Computed values

| formula | space group | case | method | result | measured |
|---|---|---|---|---|---|
| C₈H₆I₄ | P1̄, No. 2 | at a pressure of 3 GPa | SCAN | theoretical VBM–CBM gap 2.28 eV | - |
| Pb2NiF6 | P-3m1 | - | DFT (PBEsol) | average electron effective mass 1.86 m_e | - |
| intermetallic RhAl | P2₁3, No. 198 | lattice parameters set to PdAl values | DFT (r2SCAN) | VRH shear modulus G 77.68 GPa; isotropic Young's modulus in the Voigt–Reuss–Hill (VRH) scheme 199.9 GPa; stiffness matrix element C11 253.1 GPa; stiffness matrix element C12 107.5 GPa; stiffness matrix element C44 81.11 GPa; Voigt-Reuss-Hill Poisson ratio ν_VRH 0.286 | - |
| strontium aluminum sulfide (SrAl₂S₄) | I422, No. 97 | lattice parameters set to BaAl₂S₄ values | HSE12s | theoretical minimum direct band gap 4.893 eV | - |
| C₆H₁₁I₃N₂O | P2₁/c, No. 14 | - | DFT-LDA | atomic volume 12.6 A^3/atom | volume 13.64 Å³/atom (150 K, diffraction) |
| TiRe2S4Se2 | P3m1 | at 4 GPa | r2SCAN+D3(BJ) | ΔV/V -7.178 % | - |
| ordered In₀.₂₅Al₀.₇₅P | P4̄m2, No. 115 | - | DFT (PBEsol) | hole effective mass mh* harmonically averaged over directions 0.309 m_e | - |
| intermetallic CoPdNi₃ | Imm2, No. 44 | ε_[001] = +2.4%, uniaxial | PBEsol+DMFT | largest paramagnetic-state d-shell local moment at long times 1.547 Bohr magnetons; largest instantaneous d-shell magnetic moment 1.857 Bohr magnetons; mass enhancement factor 3.318 | - |